First-principles data

Q: What does BEEF-vdW give for calcium palladium nickel phosphide (CaPdNiP2) in F222, #22?
A: The volume is 15.9 A^3/atom.

Q: What does mBJ give for ordered In0.5Ga0.5P0.75Sb0.25 in Cmm2, #35?
A: The calculated band gap is 0.82 eV.

Task: estimate the PBEsol result for TiSi3C4 in R3m, #160 (at p = 16 GPa).
Answer: volume 10.2 A^3/atom

Q: What does HSE06 give for zirconium arsenide (ZrAs) in P6_3/mmc, #194 (NiAs-type starting geometry)?
A: The calculated band gap is 0.00 eV.

Q: What does HSE06 give for CdHg4Zn3Te8 in P3m1?
A: The calculated band gap is 0.61 eV.

Q: What does PET-OMat-S (machine-learned potential) give for indium aluminum phosphide (In3Al4P7) in R3m, #160?
A: The c44 is 33.77 GPa, the Hill-averaged Poisson ratio is 0.274, the empirically predicted hardness HV is 5.730 GPa, the isotropic aggregate VP is 5.955 km s⁻¹, the aggregate shear-wave velocity VS is 3.324 km s⁻¹ and the θD^el is 386.8 K.

Task: estimate the PET-OMAD-S (machine-learned potential) result for ordered In0.2Al0.8P0.6As0.4 in I-4m2, #119.
Answer: formation energy per atom -0.45 eV per atom

Task: estimate the r²SCAN result for VHg2 in I4/mmm (remark: doubtful: it relaxed to a cell whose proportions differ from the given one's by over 8%).
Answer: calculated band gap 0.00 eV

Q: What does LDA give for Sn2CGe in P3m1, #156?
A: The volume is 20.7 A^3/atom.

Task: estimate the r2SCAN-L result for LiCdSeI in R3m, #160.
Answer: CBM effective mass 0.18 m_0

Q: What does r²SCAN give for 8H-SiC in P63mc (at 6 GPa)?
A: The (V − V0)/V0 is -2.479 %.

Q: What does HSE06 give for intermetallic Pt7Cu in Fm-3m, #225?
A: The mean density of states in a window of roughly ±0.2 eV centred on EF is 0.773 states/eV per atom.

Q: What does PBEsol give for Mg4SSe2Te in P-4m2?
A: The bulk modulus K is 46 GPa.

Task: estimate the HSE06 result for intermetallic ScPtGa in P6_3/mmc, #194.
Answer: volume 17.1 A^3/atom

Task: estimate the RPA@r2SCAN result for sodium copper carbide (NaCuC2) in P4/mmm, #123.
Answer: formation energy per atom 0.22 eV per atom

Task: estimate the PET-OMat-S (machine-learned potential) result for titanium zirconium nitride (TiZr2N) in Immm, #71.
Answer: Γ-point frequency of the computational cell's topmost phonon branch 618.6 cm⁻¹

Q: What does LDA give for ScTiZn in P4/nmm?
A: The volume is 16.9 A^3/atom.

Task: estimate the PBEsol result for Ag2ScBO4 in I-4, #82 ([100]–[001] shear strain: +1.2%).
Answer: min. optical phonon freq. at Γ (imag. as negative) 58.14 cm⁻¹, average ε∞ 5.236 and directionally averaged long-wavelength refractive index 2.288

Task: estimate the HSE06 result for RbK2WS4 in I-42m (remark: doubtful: the cell and its end members may not have kept one structure).
Answer: ΔE_mix vs. I-43m K3WS4 and I-43m Rb3WS4 0.645 meV/atom

Q: What does LAK give for cadmium tin oxide (Cd2SnO4) in Pbam, #55 (remark: doubtful: it includes the strain energy of another functional's geometry)?
A: The formation energy per atom is -1.67 eV per atom.

In the lab, CuWO4 (P-1) shows a highest zone-centre phonon of 906 cm⁻¹ (single crystal, Raman scattering).
Task: estimate the HSE06 result for triclinic CuWO4 in P-1 (remark: not the ground state; without LO-TO splitting).
Answer: top zone-centre optical mode 938 cm⁻¹

Q: What does r²SCAN give for Ta2V3CN4 in P3m1, #156?
A: The volume is 9.6 A^3/atom.

Q: What does HSE06 give for ordered Mg0.25Zn0.5Cd0.25S0.75Se0.25 in Cm, #8?
A: The calculated band gap is 2.58 eV.

Task: estimate the PBEsol result for ordered Sn0.25Si1.25Ge0.5C in P3m1, #156.
Answer: min. optical phonon freq. at Γ (imag. as negative) 36.28 cm⁻¹

Task: estimate the rev-vdW-DF2 result for TlCl in Cmcm.
Answer: min. optical phonon freq. at Γ (imag. as negative) 21.69 cm⁻¹

Q: What does HSE06 give for intermetallic MgLaAg2Zn2 in P-3m1, #164 (remark: without LO-TO splitting)?
A: The top zone-centre optical mode is 199 cm⁻¹.

Task: estimate the PBEsol result for Rb2Cs2OBr2 in I4/mmm, #139.
Answer: arithmetic mean of the Voigt and Reuss shear moduli 5.77 GPa, polycrystalline Young's modulus (Hill) 15.20 GPa, c11 28.11 GPa, c12 2.63 GPa and c13 8.24 GPa

Task: estimate the HSE06 result for Ba4Si3GeO12 in P1.
Answer: formation energy per atom -2.91 eV per atom

Q: What does PET-OMAD-S (machine-learned potential) give for Al2TeSe4 in I4/m, #87?
A: The volume is 25.0 A^3/atom.

Q: What does HSEsol+SOC give for Zr2AgIn in Cmmm (on the lattice of Zr2ZnIn)?
A: The calculated band gap is 0.00 eV.

Task: estimate the HSE12 result for cobalt nickel germanide (Co2NiGe2) in R3m, #160.
Answer: calculated band gap 0.00 eV

Q: What does r²SCAN give for scheelite LuNbO4 in I4_1/a, #88?
A: The hole conductivity effective mass (directional harmonic mean) is 2.060 m_0.